First-principles data

* Ba$_{2}$NF (space group R$\bar{3}$m, No. 166), 4 GPa: r²SCAN lattice parameter along the a axis 3.923 Å, c-axis lattice parameter 19.34 Å, mass density 5.947 g cm⁻³, mean nearest-neighbour (NN) spacing 2.746 Å, smallest first-neighbour distance of fluorine 2.852 Å, distance from F to its farthest first-shell neighbor 2.852 Å
* Zr$_{2}$W$_{2}$C$_{3}$ (space group R$\bar{3}$m, No. 166): r²SCAN lattice parameter along the a axis 3.161 Å, c-axis lattice parameter 30.73 Å, mass density 10.98 g cm⁻³, mean nearest-neighbour (NN) spacing 2.199 Å
* Al2GaB6 (space group R-3m): r²SCAN lattice parameter along the a axis 5.226 Å, c-axis lattice parameter 10.02 Å, mass density 3.963 g cm⁻³, mean nearest-neighbour (NN) spacing 1.961 Å
* NiCu$_{2}$ (space group I4/mmm, No. 139), -1.6% uniaxial strain parallel to [110]: r²SCAN lattice parameter along the a axis 2.486 Å, c-axis lattice parameter 10.69 Å, mass density 9.341 g cm⁻³, mean nearest-neighbour (NN) spacing 2.473 Å, smallest first-neighbour distance of copper 2.473 Å, distance from Cu to its farthest first-shell neighbor 2.549 Å
* SrMg$_{2}$Bi$_{2}$ (space group Fmmm, No. 69): HSE lattice parameter along the a axis 6.445 Å, lattice parameter b 6.448 Å, c-axis lattice parameter 14.92 Å, mass density 5.936 g cm⁻³, mean nearest-neighbour (NN) spacing 3.105 Å, average bond length from Bi to its 4 closest atoms 2.952 Å
* AgPbBr$_{3}$ (space group Pm, No. 6), (001) in-plane biaxial strain of +1.2%: r²SCAN lattice parameter along the a axis 6.091 Å, lattice parameter b 4.501 Å, c-axis lattice parameter 7.412 Å, mass density 4.949 g cm⁻³, mean nearest-neighbour (NN) spacing 2.826 Å, smallest first-neighbour distance of bromine 2.662 Å
* Ba$_{2}$BiTaO$_{6}$ (space group C2/m, No. 12): r²SCAN lattice parameter along the a axis 10.46 Å, lattice parameter b 6.045 Å, c-axis lattice parameter 6.110 Å, mass density 8.009 g cm⁻³, mean nearest-neighbour (NN) spacing 2.171 Å, angle β between the conventional lattice vectors a and c 125.3 degrees
* ordered CdS$_{0.5}$Te$_{0.5}$ (space group Pmn2$_{1}$, No. 31), 1.5 GPa: HSE lattice parameter along the a axis 4.354 Å, lattice parameter b 8.757 Å, c-axis lattice parameter 6.110 Å, mass density 5.481 g cm⁻³, mean nearest-neighbour (NN) spacing 2.597 Å, smallest first-neighbour distance of cadmium 2.526 Å
* CaMgZnAl (space group F$\bar{4}$3m, No. 216), 1.5 GPa: r²SCAN lattice parameter along the a axis 6.890 Å, mass density 3.183 g cm⁻³, mean nearest-neighbour (NN) spacing 2.984 Å
* ScBiO$_{3}$ (space group R$\bar{3}$, No. 148), 2 GPa: r²SCAN lattice parameter along the a axis 5.697 Å, c-axis lattice parameter 14.43 Å, mass density 7.418 g cm⁻³, mean nearest-neighbour (NN) spacing 2.125 Å, average Sc-site bond length (6 nearest neighbors) 2.135 Å
* H$_{6}$O$_{2}$ICl (space group R3m, No. 160), (0001) in-plane biaxial strain of -2%: HSE06+D3 lattice parameter along the a axis 4.858 Å, mass density 2.314 g cm⁻³, mean nearest-neighbour (NN) spacing 1.230 Å, smallest first-neighbour distance of iodine 2.263 Å, distance from I to its farthest first-shell neighbor 2.263 Å, perpendicular strain ε$_{⊥}$ along the (0001) normal 3.464 %
* Rb$_{2}$CaThO$_{4}$ (space group P2/m, No. 10): r²SCAN lattice parameter along the a axis 6.174 Å, lattice parameter b 3.662 Å, c-axis lattice parameter 6.846 Å, mass density 5.707 g cm⁻³, mean nearest-neighbour (NN) spacing 2.487 Å, angle β between the conventional lattice vectors a and c 107.6 degrees
* ScPdAu$_{4}$ (space group C2/m, No. 12): GGA-PBEsol lattice parameter along the a axis 5.035 Å, lattice parameter b 8.623 Å, c-axis lattice parameter 5.008 Å, mass density 15.49 g cm⁻³, mean nearest-neighbour (NN) spacing 2.802 Å, angle β between the conventional lattice vectors a and c 112.2 degrees
* Pt3Al (space group Pm-3m), -2.25% uniaxial strain along [111]: r²SCAN lattice parameter along the a axis 3.879 Å, mass density 17.43 g cm⁻³, mean nearest-neighbour (NN) spacing 2.716 Å, smallest first-neighbour distance of platinum 2.716 Å, distance from Pt to its farthest first-shell neighbor 2.770 Å, average strain perpendicular to the loading direction 0.711 %; vs lab value: unstrained Pt3Al (Cu3Au type, Pm-3m): a = 3.876 Å; unstrained Pt3Al (phase not stated): density = 17.453 g/cm³ (X-ray)
* Rb$_{2}$K$_{2}$HgP$_{2}$ (space group R$\bar{3}$m, No. 166): r²SCAN lattice parameter along the a axis 5.736 Å, c-axis lattice parameter 28.08 Å, mass density 3.185 g cm⁻³, mean nearest-neighbour (NN) spacing 2.981 Å
* Nb$_{2}$NiAl$_{3}$ (space group R$\bar{3}$m, No. 166): r²SCAN lattice parameter along the a axis 5.113 Å, c-axis lattice parameter 11.78 Å, mass density 6.079 g cm⁻³, mean nearest-neighbour (NN) spacing 2.590 Å, average bond length from Nb to its 16 closest atoms 2.972 Å
* ordered Cd$_{0.5}$Hg$_{0.25}$Zn$_{0.25}$S (space group Pmm2, No. 25): HSE lattice parameter along the a axis 4.071 Å, lattice parameter b 8.172 Å, c-axis lattice parameter 5.792 Å, mass density 5.335 g cm⁻³, mean nearest-neighbour (NN) spacing 2.453 Å
* stannite Cu$_{2}$CdSiTe$_{4}$: r²SCAN lattice parameter along the a axis 6.148 Å, c-axis lattice parameter 11.85 Å, mass density 5.768 g cm⁻³, mean nearest-neighbour (NN) spacing 2.595 Å, smallest first-neighbour distance of copper 2.575 Å, distance from Cu to its farthest first-shell neighbor 2.575 Å; vs lab value: a = 6.073 Å (tetragonal), density = 5.8811 g/cm³ (tetragonal, calculated from X-ray cell)
* TiIrGe (space group P$\bar{6}$m2, No. 187): r²SCAN lattice parameter along the a axis 4.254 Å, c-axis lattice parameter 2.865 Å, mass density 11.57 g cm⁻³, mean nearest-neighbour (NN) spacing 2.585 Å
* VRu2Zn (space group Fm-3m), at 10 GPa: r²SCAN lattice parameter along the a axis 5.889 Å, mass density 10.36 g cm⁻³, mean nearest-neighbour (NN) spacing 2.550 Å, average V-site bond length (8 nearest neighbors) 2.550 Å
* ordered Si$_{0.5}$Sn$_{0.5}$ (space group P$\bar{6}$m2, No. 187), 3 GPa: r²SCAN lattice parameter along the a axis 4.171 Å, c-axis lattice parameter 6.898 Å, mass density 4.691 g cm⁻³, mean nearest-neighbour (NN) spacing 2.453 Å, smallest first-neighbour distance of tin 2.565 Å, distance from Sn to its farthest first-shell neighbor 2.792 Å
* FrK$_{2}$F$_{3}$ (space group P$\bar{3}$m1, No. 164): r²SCAN lattice parameter along the a axis 3.970 Å, c-axis lattice parameter 9.696 Å, mass density 4.495 g cm⁻³, mean nearest-neighbour (NN) spacing 2.760 Å, smallest first-neighbour distance of fluorine 2.709 Å, distance from F to its farthest first-shell neighbor 3.011 Å
* In$_{2}$GaP$_{3}$ (space group I$\bar{4}$m2, No. 119), (001) in-plane biaxial strain of -0.75%: r²SCAN lattice parameter along the a axis 4.029 Å, c-axis lattice parameter 17.48 Å, mass density 4.594 g cm⁻³, mean nearest-neighbour (NN) spacing 2.463 Å, smallest first-neighbour distance of gallium 2.397 Å, distance from Ga to its farthest first-shell neighbor 2.397 Å
* InAl$_{2}$P$_{3}$ (space group Imm2, No. 44), 2 GPa: r²SCAN lattice parameter along the a axis 3.933 Å, lattice parameter b 11.80 Å, c-axis lattice parameter 5.570 Å, mass density 3.362 g cm⁻³, mean nearest-neighbour (NN) spacing 2.374 Å, smallest first-neighbour distance of aluminum 2.343 Å
* In$_{6}$P$_{3}$AsSb$_{2}$ (space group P3m1, No. 156): r²SCAN lattice parameter along the a axis 4.349 Å, c-axis lattice parameter 21.41 Å, mass density 5.210 g cm⁻³, mean nearest-neighbour (NN) spacing 2.615 Å, smallest first-neighbour distance of indium 2.551 Å, distance from In to its farthest first-shell neighbor 2.830 Å
* HfCu$_{2}$ (space group P6/mmm, No. 191): r²SCAN lattice parameter along the a axis 4.224 Å, c-axis lattice parameter 2.874 Å, mass density 11.43 g cm⁻³, mean nearest-neighbour (NN) spacing 2.569 Å
* PtPdSn4 (space group P4/mmm): GGA-PBEsol lattice parameter along the a axis 4.557 Å, c-axis lattice parameter 6.475 Å, mass density 9.588 g cm⁻³, mean nearest-neighbour (NN) spacing 2.794 Å
* ordered WS$_{1.5}$Se$_{0.5}$ (space group Pm, No. 6): HSE06+D3 lattice parameter along the a axis 5.495 Å, lattice parameter b 3.175 Å, c-axis lattice parameter 6.649 Å, mass density 8.079 g cm⁻³, mean nearest-neighbour (NN) spacing 2.409 Å, average bond length from Se to its 3 closest atoms 2.511 Å
* TlBiS$_{2}$ (space group R$\bar{3}$m, No. 166): r²SCAN lattice parameter along the a axis 4.121 Å, c-axis lattice parameter 22.27 Å, mass density 7.263 g cm⁻³, mean nearest-neighbour (NN) spacing 2.937 Å, smallest first-neighbour distance of thallium 3.205 Å, distance from Tl to its farthest first-shell neighbor 3.205 Å; vs lab value: a = 4.104, c = 21.872 Å (295 K, diffraction)
* ordered Mg$_{0.25}$Cd$_{0.5}$Zn$_{0.25}$Te (space group Pmm2, No. 25): HSE lattice parameter along the a axis 4.546 Å, lattice parameter b 9.114 Å, c-axis lattice parameter 6.427 Å, mass density 5.144 g cm⁻³, mean nearest-neighbour (NN) spacing 2.743 Å, average bond length from Cd to its 4 closest atoms 2.833 Å
* Pb$_{4}$SnSe$_{2}$Te$_{3}$ (space group R3m, No. 160), (0001) in-plane biaxial strain of -4.5%: r²SCAN lattice parameter along the a axis 4.292 Å, c-axis lattice parameter 57.68 Å, mass density 8.055 g cm⁻³, mean nearest-neighbour (NN) spacing 3.110 Å, smallest first-neighbour distance of tin 3.125 Å, distance from Sn to its farthest first-shell neighbor 3.132 Å
* Ta$_{3}$Li$_{2}$ (space group I4/mmm, No. 139): r²SCAN lattice parameter along the a axis 3.338 Å, c-axis lattice parameter 15.72 Å, mass density 10.56 g cm⁻³, mean nearest-neighbour (NN) spacing 2.762 Å, average bond length from Ta to its 8 closest atoms 2.833 Å